First-principles data

Compound & Symmetry & Case & experiment & Functional & Remark & Result \\
\hline
trigonal In$_{4}$P$_{2}$AsSb & P3m1 & - & - & PBEsol & - & volume 28 Å³ per atom \\
cubic MnFePdGa intermetallic & F-43m & - & - & r2SCAN & - & magnetic moment 1.5 μB per atom \\
Al5P2AsN2 & I-4m2 & at 6 GPa & - & LDA & - & lowest optical phonon at the zone centre (negative if imaginary) 63.19 cm⁻¹; mean electronic relative permittivity 8.034; long-wavelength refractive index (mean over directions) 2.834; birefringence (extraordinary less ordinary index) 0.090 \\
4H-Ag & - & -1.2% uniaxial strain along [11-20] & - & EAM (force field) & without LO-TO splitting & highest zone-center phonon 171 cm⁻¹ \\
A15 V$_{3}$Au & - & - & - & OFR2 & - & density of states within about 0.2 eV of the Fermi level 1.692 states/eV per atom \\
monoclinic NaAlSeS & C2 & - & - & LDA & doubtful: it relaxed to a cell whose proportions differ from the given one's by over 8% & electron effective mass 0.22 electron masses \\
orthorhombic Ta$_{2}$Al$_{3}$ intermetallic & Fdd2 & - & Ta2Al3 (phase not stated): formation enthalpy = -94.6 kJ/mol, or -0.196 eV/atom (298 K, Knudsen effusion mass spectrometry) & HSE06 & doubtful: it includes the strain energy of another functional's geometry & formation energy -0.3 eV per atom \\
orthorhombic PdAg$_{5}$ intermetallic & Cmmm & +1.6% biaxial strain in the (100) plane & - & EAM (force field) & - & lowest optical phonon at the zone centre (negative if imaginary) 83.30 cm⁻¹ \\
rhombohedral MgZrO$_{3}$ (magnesium zirconium oxide) & R3c & - & - & LDA & - & formation energy -3.5 eV per atom \\
rhombohedral Zr$_{2}$GaN (zirconium gallium nitride) & R-3m & - & - & WC & - & density of states within about 0.2 eV of the Fermi level 0.393 states/eV per atom; mean Fermi velocity 4.466 10⁵ m/s \\
tetragonal VNi$_{2}$Ga intermetallic & P4/mmm & - & - & HSE06 & - & calculated band gap 0.0 eV \\
monoclinic Zn$_{4}$AsPN$_{6}$ & Cm & +2% biaxial strain in the (010) plane & - & PBEsol+D3(BJ) & - & energy relative to the unstrained cell 8.959 meV/atom; mean in-plane stress, positive in tension 6.636 GPa \\
rhombohedral In$_{5}$NAs$_{3}$Sb & R3m & at 2 GPa & - & HSE06 & - & density of states within about 0.2 eV of the Fermi level 0.071 states/eV per atom \\
rhombohedral AuCuF$_{6}$ (gold copper fluoride) & R-3 & - & - & PET-MAD-S 1.6 (machine-learned potential) & - & shear modulus (Hill average) 18.33 GPa; Young's modulus (Hill average) 44.43 GPa; elastic constant C11 43.24 GPa; elastic constant C12 -0.34 GPa; elastic constant C13 31.14 GPa; elastic constant C33 80.46 GPa \\
trigonal MgZn$_{2}$S$_{3}$ (magnesium zinc sulfide) & P3m1 & - & - & HSE06+BSE & - & refractive index at 589 nm with excitons 2.433 \\
CBrN & Pmmn & at 4 GPa & CBrN (Pmmn) at ambient pressure: highest zone-centre phonon = 2190 cm⁻¹ (polycrystal, 78 K, Raman) & LDA & without LO-TO splitting & highest zone-center phonon 2204 cm⁻¹ \\